{"formula": "cubic perovskite potassium tin iodide", "case": "external pressure of 6 GPa", "xc": "PET-MAD-S 1.6 (machine-learned potential)", "V/N [A^3/atom]": 38.0}
{"formula": "VTi2WO8", "sg": "C222, #21", "case": "uniaxially strained by +1.2% along [010]", "xc": "DFT-PBEsol", "longest V–neighbour distance in the first coordination sphere [Å]": 2.002, "strain averaged over the two transverse directions [%]": -0.249}
{"formula": "SnMo3Se8", "case": "2D sheet", "xc": "vdW-DF-C09", "near-Fermi-level density of states (DOS, window half-width ≈ 0.2 eV) [states/eV per atom]": 0.336}
{"formula": "Ir3Mn3La2Ge4", "sg": "P2/m, #10", "case": "biaxial ε_∥ = -1.5%, (001) plane", "xc": "MACE-MPA-0 (machine-learned potential)", "elastic strain energy [meV/atom]": 5.029, "average of the two in-plane principal stresses (tension taken as positive) [GPa]": -3.142}
{"formula": "cubic BaZrO3", "sg": "Pm-3m", "case": "at 4.5 GPa", "xc": "DFT-PBE", "remark": "doubtful", "low-frequency dielectric constant": 63.7, "measured": "BaZrO3 (cubic perovskite, Pm-3m) at ambient pressure: static permittivity = 40 (ceramic, 10 K, dielectric spectroscopy)"}
{"formula": "InB7N8", "sg": "Cm, #8", "xc": "PET-MAD-S 1.6+D3(BJ) (machine-learned potential)", "minimum optical phonon frequency ω_min at the Γ point (imaginary modes negative) [cm-1]": 33.14}
{"formula": "SnCd3In2O8", "sg": "Cm, #8", "xc": "DFT (LDA)", "remark": "doubtful: it includes the strain energy of another functional's geometry", "formation energy per atom [eV atom⁻¹]": -1.55}
{"formula": "Nb3Ta2P5", "sg": "C2/m, #12", "xc": "DFT-PBEsol", "V/N [A^3/atom]": 15.9}